Task: estimate the HSE06 hybrid DFT result for Cu₂HgS₄Sn [Pmn2₁].
Answer: calculated maximum gap around the Fermi energy 0.903 eV and calculated E_gap (HOMO-LUMO) 0.903 eV
As measured, Cu2HgS4Sn (I-42m) has an optical gap of 0.9 eV (at an unstated temperature).

Task: estimate the DD-RSH-CAM result for a neutral Li interstitial in Cs3CoCl5 [I4/mcm] (36-atom cell) (remark: doubtful).
Answer: calculated maximum gap around the Fermi energy 3.807 eV

Task: estimate the B3LYP result for zinc blende InN.
Answer: calculated maximum gap around the Fermi energy 0.902 eV and calculated E_gap (HOMO-LUMO) 0.902 eV
When InN (F-43m) is measured, the band gap is 0.61 eV (zincblende, direct).

Q: What does HSE06 hybrid DFT give for Au substituting for Mg in chalcopyrite MgSiP2 [I-42d] (1 in 16)?
A: The calculated maximum gap around the Fermi energy is 0.906 eV, the net spin magnetic moment per cell is 1 Bohr magnetons and the max. atomic spin moment ms is 0.179 Bohr magnetons.
As measured, undoped MgSiP2 (chalcopyrite, I-42d) has a band gap of 2.34 eV (UV-vis-NIR transmittance).